1. BaMgGa4 (Pmmm): PBE softest optical mode frequency at q = 0 (negative if unstable) 38.22 cm-1
2. trigonal Sc₂Ti₅Ni₂₁ (P-3m1): PBE magnetic moment per atom 0.00 Bohr magnetons per atom
3. orthorhombic PAsO₄ (Pnma), -3% biaxial strain in the (100) plane, other dimensions held: GLLB-SC theoretical energy band gap 7.63 eV
4. HgAs2O6 (P-31m): RPBE volume 12.8 Å^3/atom; vs lab value: volume = 11.28 Å³/atom (293 K, diffraction)
5. tetragonal In₃PSb₂ (I-4m2), +0.5% biaxial strain in the (001) plane: PET-MAD-S 1.6 (machine-learned potential) volume 31.8 Å^3/atom
6. monoclinic ordered Ga₂Sb₀.₅P₁.₅As (Cm), on the lattice of Ga4AlP3As2: revTPSS density of states N(E) averaged over approximately EF ± 0.2 eV 0.231 states/eV per atom
7. Sr3As4 (Fdd2): PBE theoretical lowest direct band-gap energy E_dir 0.881 eV
8. rhombohedral PdCo₃Si₄ (R3): MACE-MPA-0 (machine-learned potential) B0 223 GPa
9. hexagonal CaHfAu₁₀ (P6/mmm): PET-OMat-S (machine-learned potential) (remark: without LO-TO splitting) highest Γ-point phonon frequency 220 cm-1
10. tetragonal TiMoIr₃Co₃ (P-4m2), -1% biaxial strain in the (001) plane: PBEsol lattice strain perpendicular to the (001) planes 0.899 %
11. rhombohedral diantimony tritelluride (Sb₂Te₃) (R-3m), -1% biaxial strain in the (0001) plane: PBE+D3(BJ) total energy per atom referenced to zero strain 1.448 meV per atom, mean in-plane stress σ∥ (positive = tensile) -0.749 GPa
12. RuIn3 (P42/mnm): PET-OMAD-S (machine-learned potential) volume 22.0 Å^3/atom
13. W4VN5 (I4/m): LDA magnetic moment per atom 0.20 Bohr magnetons per atom
14. tetragonal CoNi₂Al₃ (P4/mmm), +1% biaxial strain in the (001) plane: PBEsol magnetic moment per atom 0.06 Bohr magnetons per atom
15. tetragonal Sr₃HfSn₂O₉ (P4/mmm): PBEsol harmonic mean of the directional hole effective masses 1.405 m₀
16. InAl2Sb3 (P3m1): PET-OMAD-S (machine-learned potential) second-order elastic constant C44 21.65 GPa, Poisson's ratio from the Hill-averaged bulk and shear moduli 0.271, hardness (Vickers, empirical estimate) 3.796 GPa, longitudinal sound velocity vl (polycrystalline) 4.083 km s⁻¹, S-wave velocity of the polycrystalline material 2.290 km s⁻¹, Debye temperature from elastic constants 242.0 K
17. tetragonal LaCo₂As₂ (I4/mmm), -1.5% biaxial strain in the (001) plane: SevenNet-0 (machine-learned potential) total energy per atom referenced to zero strain 0.988 meV per atom, mean in-plane stress σ∥ (positive = tensile) -0.598 GPa
18. rhombohedral Li₂TaVO₆ (R3): optB88-vdW (remark: doubtful) electron effective mass 2.42 m₀
19. trigonal WSSe (P3m1): PBE (remark: doubtful: it includes the strain energy of another functional's geometry) ΔEf -0.68 eV atom⁻¹
20. SnSi9C2 (Cm), -2% uniaxial strain along [010]: PET-OMat-S (machine-learned potential) total energy per atom referenced to zero strain 2.844 meV per atom, axial stress under uniaxial loading (tensile positive) -2.563 GPa
21. rhombohedral Li₄AgBr₅ (R-3m): PET-MAD-S 1.6 (machine-learned potential) softest optical mode frequency at q = 0 (negative if unstable) 38.46 cm-1
22. tetragonal ordered Hf₀.₅Ti₀.₅SiO₄ (I-4m2), -1.2% biaxial strain in the (001) plane: PBE (remark: doubtful) electron effective mass 3.28 m₀
23. titanium(IV) oxide-II (Pbcn), +1.6% uniaxial strain along [001]: GFN1-xTB (tight binding) volume 9.2 Å^3/atom; vs lab value: unstrained TiO2 (P42/mnm): volume = 10.38 Å³/atom (diffraction)
24. orthorhombic Sr₂TiPbO₆ (Amm2): PBE (remark: doubtful) harmonic mean of the directional hole effective masses 1.462 m₀